| Formula | Space group | Method | Volume [Å^3/atom] | observed |
|---|---|---|---|---|
| tetragonal LiZnPS4 | I-4, tetragonal | r2SCAN+rVV10 | 20.9 | volume 20.96 Å³/atom (diffraction) |
| orthorhombic CaMoO3 | Imma, orthorhombic | DFT-PBEsol | 11.7 | CaMoO3 (Pnma): volume 11.84 Å³/atom (diffraction) |
| orthorhombic RePTe | Pmn2_1, orthorhombic | r2SCAN+rVV10 | 18.6 | - |
| CaNiSi3 | I4mm | DFT-r2SCAN | 15.9 | - |
| orthorhombic ordered Hf0.4Zr0.6Si | Cmcm, orthorhombic | DFT-r2SCAN | 17.3 | - |
| rhombohedral Ac3Cu2Se2 | R-3m, rhombohedral | DFT-r2SCAN | 28.4 | - |
| tetragonal Li2GaAlTe4 | I-4, tetragonal | DFT-r2SCAN | 30.1 | - |
| orthorhombic ScTiMo2C4 | Pnnm, orthorhombic | DFT-r2SCAN | 10.6 | - |
| orthorhombic KTlCl | Cmcm, orthorhombic | r2SCAN+rVV10 | 31.2 | - |
| monoclinic AgTe | P2_1/c, monoclinic | r2SCAN+rVV10 | 26.2 | AgTe (Pnma): volume 25.74 Å³/atom (diffraction) |
| cubic Ni3AuN | Pm-3m, cubic | DFT-r2SCAN | 11.0 | - |
| tetragonal CaPt2Si2 | I4/mmm, tetragonal | DFT-r2SCAN | 17.4 | - |
| cubic MgTiRh2 | Fm-3m, cubic | DFT-r2SCAN | 14.5 | - |
| Ba3WO6 | Fm-3m | DFT-r2SCAN | 17.3 | - |
| tetragonal KSrTaO4 | P4/nmm, tetragonal | DFT-r2SCAN | 14.9 | - |
| rhombohedral Hf2BCl2 | R-3m, rhombohedral | r2SCAN+rVV10 | 18.6 | - |
| NH4SnCl3 | Pnma | r2SCAN+rVV10 | 16.0 | - |
| rhombohedral MgSiF6 | R-3, rhombohedral | DFT-r2SCAN | 11.2 | - |
| SrAl2 | Imma | DFT-r2SCAN | 25.1 | - |
| SrRuPbH6 | F-43m | DFT-r2SCAN | 11.9 | - |
| trigonal NaLa3I4 | P-3m1, trigonal | r2SCAN+rVV10 | 32.4 | - |
| rhombohedral Hf2TiN2Cl2 | R3m, rhombohedral | r2SCAN+rVV10 | 14.7 | - |
| orthorhombic LuSi2 | Cmcm, orthorhombic | DFT-r2SCAN | 18.5 | LuSi2 (P6/mmm): volume 16.44 Å³/atom (diffraction) |
| cubic La3Sn | Pm-3m, cubic | r2SCAN+rVV10 | 31.4 | volume 33.65 Å³/atom (diffraction) |
| NaLi2NbS4 | I-42m | DFT-r2SCAN | 23.4 | - |
| tetragonal AgCu2Se2 | P-42_1m, tetragonal | DFT-r2SCAN | 18.9 | - |
| Be2AlCN | R3m | DFT-r2SCAN | 8.3 | - |
| BaPbZr2O6 | Amm2 | DFT-HSE06 | 14.7 | - |
| rhombohedral BiInSe | R-3m, rhombohedral | DFT-r2SCAN | 34.3 | - |
| rhombohedral InPb | R-3m, rhombohedral | DFT-r2SCAN | 29.1 | - |
| monoclinic Pb2OF2 | C2/c, monoclinic | r2SCAN+rVV10 | 18.0 | Pb2OF2 (P42/nmc): volume 19.02 Å³/atom (diffraction) |
| monoclinic Al3BS6 | C2, monoclinic | DFT-r2SCAN | 19.5 | - |